Calculated properties

Ni₅LiP (P4/mmm), +4.5% uniaxial strain along [110], other dimensions held / r²SCAN+rVV10 / electronic density of states near the Fermi level (within about 0.2 eV): 0.834 states/eV per atom / spin polarization around the Fermi energy: -56.95 % / maximum site-projected spin moment: 0.547 μ_B / E(ε) − E(0): 17.81 meV per atom / axial stress under uniaxial loading (tensile positive): 10.96 GPa
PdSn₃ (Pmmn), +1% biaxial strain in the (001) plane / optB88-vdW (remark: doubtful: the k-mesh, or the interpolation on it, may be too coarse) / electronic density of states near the Fermi level (within about 0.2 eV): 0.464 states/eV per atom
C₁₈H₄F₄N₄S₄ (P1̄), at 2 GPa / rVV10 (remark: doubtful: the cell isn't fully relaxed) / harmonic average of the effective mass of holes over crystal directions: 0.564 mₑ
Cd3ZnSe2Te2 (R3m) / MN12-SX / computed electronic band gap: 1.1 eV
C15 TiCr₂, at 16 GPa / r²SCAN-L / atomic volume: 12 A^3/atom [experiment: TiCr2 (P63/mmc) at ambient pressure: volume 14.05 Å³/atom (diffraction)]
LiP₂VS₆ (P2/c) / r²SCAN+D3(BJ) (remark: not the ground state) / electronic density of states near the Fermi level (within about 0.4 eV): 0.158 states/eV per atom / spin polarization around the Fermi energy: 98.21 % / maximum site-projected spin moment: 1.876 μ_B
Ti₂FeCu₉ (P4/mmm) / PBEsol / atomic volume: 12 A^3/atom
Pd2SSe (P-4m2) / PBEsol / Debye temperature from elastic constants: 190.9 K
tin monoselenide (P2₁/m), -3% uniaxial strain along [100] / SOGGA (remark: doubtful: the gap is so narrow that the bands may be inverted) / conduction-band effective mass: 0.20 mₑ
Ag4TeF2 (I4/mmm) / rev-vdW-DF2 / harmonic average of the effective mass of holes over crystal directions: 0.908 mₑ
CuMnO2 (P-1), +1% uniaxial strain along [100] / PBEsol / conduction-band effective mass: 0.91 mₑ
C₈H₄Sb₂ (P2₁/c) / HSE06+D3 / mass density: 2.334 g/cm3 / mean distance to the closest neighbouring atom: 1.279 Å / lattice parameter a: 4.947 Å / lattice constant b: 9.935 Å / c-axis lattice parameter: 11.02 Å / interaxial angle β in the conventional cell: 115.4 °